1. GaAlP<sub>2</sub> (P-4m2), at 2 gigapascals: r2SCAN meta-GGA mean atomic volume 19.9 Å^3/atom
2. Cu<sub>2</sub>NiSn (P4/nmm): r2SCAN meta-GGA mean atomic volume 13.5 Å^3/atom [measured: Cu2NiSn (Fm-3m): volume 13.26 Å³/atom (diffraction)]
3. SrCaFeN<sub>2</sub> (C2/m), -2.25% [100] uniaxial strain, lateral dimensions fixed: r2SCAN meta-GGA calculated band-gap energy 1.11 eV
4. NaAu3ZrTe4 (Ima2): DFT (PBEsol) ω<sub>max</sub>(Γ) of the simulation cell 232.2 cm-1
5. MgV<sub>2</sub>S<sub>4</sub> (Fd-3m), uudd state: DFT (PBEsol) maximum local spin moment 1.640 Bohr magnetons, energy with respect to the calculation started from parallel spins 15.30 meV per V atom, DOS within ~0.4 eV of E<sub>F</sub> 0.805 states/eV per atom
6. Ta<sub>3</sub>Mo<sub>2</sub>CN<sub>4</sub> (P3m1): PET-OMat-S (machine-learned potential) bulk modulus B 345 GPa
7. ScVNO (P4/mmm), constrained to the LuVNO lattice: DFT (PBEsol) maximum local spin moment 2.098 Bohr magnetons
8. PbBeZn<sub>2</sub>Te<sub>4</sub> (P3m1): HSE06 hybrid DFT calculated band-gap energy 1.04 eV
9. Fe5GaSi2 (I4/mmm), on the lattice of Fe5GaGe2: DFT (PBEsol) avg. NN distance r<sub>NN</sub> 2.442 Å, mean Si-site bond distance (CN = 8) 2.442 Å
10. Mg4SSe2Te (I-42m): r2SCAN meta-GGA directional harmonic mean hole mass ⟨1/m<sub>h</sub>*⟩⁻¹ 0.772 mₑ
11. UNiGa5 (P4/mmm): HSE06 hybrid DFT (remark: not the ground state; doubtful) mean atomic volume 17.4 Å^3/atom [measured: volume 17.32 Å³/atom (diffraction)]
12. Co<sub>4</sub>Ge (C2/c), magnetic ordering: ferromagnetic: HISS magnetic moment 1.45 μ_B/atom
13. Zn<sub>4</sub>GaAlO<sub>7</sub> (P6<sub>3</sub>/mmc): r2SCAN meta-GGA mean atomic volume 10.9 Å^3/atom
14. Ta<sub>2</sub>Fe<sub>3</sub>Ni (R-3m), magnetic moments in a 120° arrangement: DFT-LDA (remark: doubtful: the smearing may have much effect on the result) maximum local spin moment 0.108 Bohr magnetons, energy difference E − E(ferromagnetic start) 72.16 meV per Fe atom
15. TaNb3Pt2Si4 (Cm), on the lattice of TaNb3Ni2Si4: r²SCAN+rVV10 DOS within ~0.2 eV of E<sub>F</sub> 0.281 states/eV per atom
16. UAuAs<sub>2</sub> (P4/nmm): PET-OMat-S (machine-learned potential) lowest Γ-point phonon frequency excluding acoustic modes (imaginary reported as negative) 40.60 cm-1
17. LiMgNiPb (F-43m): LDA+SOC DOS within ~0.2 eV of E<sub>F</sub> 0.334 states/eV per atom
18. Lu<sub>2</sub>GeBr<sub>2</sub> (P-3m1): MS0 (remark: doubtful: the gap is so narrow that the bands may be crossed or inverted) calculated lowest direct band-gap energy E<sub>dir</sub> 0.623 eV
19. Pb<sub>5</sub>CdSe<sub>3</sub>Te<sub>3</sub> (P3m1), constrained to the Pb<sub>5</sub>ZnSe<sub>3</sub>Te<sub>3</sub> lattice: HSE06 hybrid DFT calculated lowest direct band-gap energy E<sub>dir</sub> 1.046 eV
20. Cd<sub>5</sub>ZnSSe<sub>5</sub> (P3m1), (0001) in-plane biaxial strain of -3%, no out-of-plane cell relaxation: HSE06 hybrid DFT electron effective mass m* 0.13 mₑ
21. CdZn<sub>5</sub>Se<sub>4</sub>Te<sub>2</sub> (P31m), -1.6% biaxial strain parallel to (0001): GLLB-SC electron effective mass m* 0.11 mₑ
22. Sr<sub>2</sub>PdH<sub>4</sub> (I4/mmm): DSH calculated band-gap energy 1.65 eV
23. LiCd<sub>2</sub>InTe<sub>4</sub> (I-42m): WC calculated lowest direct band-gap energy E<sub>dir</sub> 1.099 eV
24. Ga<sub>3</sub>AlN<sub>2</sub>As<sub>2</sub> (P3m1): HSE06 hybrid DFT DOS within ~0.2 eV of E<sub>F</sub> 0.060 states/eV per atom